DFT results

1. rock salt radium selenide: hybrid DFT (HSE06) computed electronic band gap 3.03 eV
2. ordered MgTe0.75Se0.25 (#115): Boltzmann equation in the hybrid HSE06 off-diagonal fraction κOD/κL at 300 K from phonon Boltzmann transport at the HSE06 level 0.58 %, ratio of largest to smallest principal lattice thermal conductivity at 300 K from the phonon Boltzmann equation at the HSE06 level 1.20, lattice thermal conductivity along the least conductive direction at 300 K (BTE, HSE06) 9.97 W m⁻¹ K⁻¹, HSE06 mean relative line width of the phonon modes at 300 K from the Peierls-Boltzmann equation 0.78 %, directionally averaged HSE06 κL at 300 K 11.3 W m⁻¹ K⁻¹
3. Sr(VO)2(PO4)2 (Fdd2): r²SCAN+U (remark: the magnetic order is undecided) highest magnetic moment on any atom 0.75 Bohr magnetons, spontaneous magnetization 0.14 T, energy advantage of parallel spin alignment over the best alternative arrangement 0.0 meV per magnetic atom; vs measured: ordered moment 0.9 μB (powder, for V, 1.8 K, saturation magnetization per V)
4. NbCo2B (#62): DFT (r2SCAN) computed electronic band gap 0.00 eV
5. CaHfN2 (R-3m): AMSET without the carriers' screening of phonons (r²SCAN's bands fitted to HSE06's, with spin-orbit coupling) AMSET-calculated electron mobility μe at 600 K 48 cm²/Vs, maximum n-type power factor at 600 K (AMSET) 12.8 μW/(cm K²), n-type Seebeck coefficient S (10¹⁹ cm⁻³, 600 K, AMSET) -310 μV K⁻¹, peak dimensionless figure of merit for electron carriers at 600 K with an assumed phonon thermal conductivity κph 0.50, electron drift mobility along the second-best axis at T = 600 K from AMSET 50 cm²/Vs, Fröhlich scattering rate for electrons in the pristine material at 600 K 111.8 per ps
6. lithium aluminum disulfide (#33), (010) face: DFT (r2SCAN) E_vac − E_VBM 6.68 eV
7. Y2O2(O2) (#12): hybrid DFT (HSE06) lattice thermal conductivity along the a axis at 300 K from the Boltzmann transport equation with HSE06 17.56 W m⁻¹ K⁻¹, κph,b (300 K, HSE06 BTE) 17.82 W m⁻¹ K⁻¹, κL,c (300 K, BTE, HSE06) 15.25 W m⁻¹ K⁻¹, mean free path above which phonons carry half of the heat at 300 K (Boltzmann transport, HSE06) 43.2 nm, κL,avg (300 K, isotopically pure, BTE, HSE06) 16.94 W m⁻¹ K⁻¹, HSE06-BTE ratio of four-phonon to total scattering for heat-conducting modes at T = 300 K 3.3 %
8. Sr2GdBiO6 (#14), (10-1) face: DFT (r2SCAN) specific surface energy 1.14 J/m²
9. In2GeSe (#122), (110) face: DFT (r2SCAN) specific surface energy 0.48 J/m²
10. Mg9V10O24 (#2): r²SCAN+U incompressibility 171 GPa
11. In4S3 (Pnnm): r²SCAN+rVV10 incompressibility 36 GPa
12. Cs2CrF5 (P4/mmm): DFT (r2SCAN) ρ_calc 3.95 g/cc, energy relative to competing phases -14 meV atom⁻¹